| Compound | Symmetry | Case | Functional | Remark | Volume [Å³ per atom] | lab value |
|---|---|---|---|---|---|---|
| CaPb3Ga4O10 | No. 1 | - | r²SCAN | - | 13.3 | - |
| Ag2CdSiSeTe3 | Cm | - | PET-OMat-S (machine-learned potential) | - | 30.8 | - |
| Y2Ni2Ga | No. 71 | under biaxial strain of -0.75% in the (001) plane | r²SCAN | - | 18.3 | - |
| Na3WO3F3 | No. 146 | -1.2% strain applied along the [0001] axis | PBEsol | - | 13.3 | - |
| HfTaZnGa | I-4m2 | - | PBEsol | - | 16.5 | - |
| InSbTe2 | No. 123 | - | PBEsol+D3(BJ) | - | 28.5 | - |
| Li2Cu2SeTe | P-6m2 | - | WC | doubtful: it relaxed to a cell whose proportions differ from the given one's by over 8% | 17.8 | - |
| NiSi2 | Cmce | - | HSE06 | - | 12.5 | NiSi2 (Fm-3m): volume = 13.17 Å³/atom (diffraction) |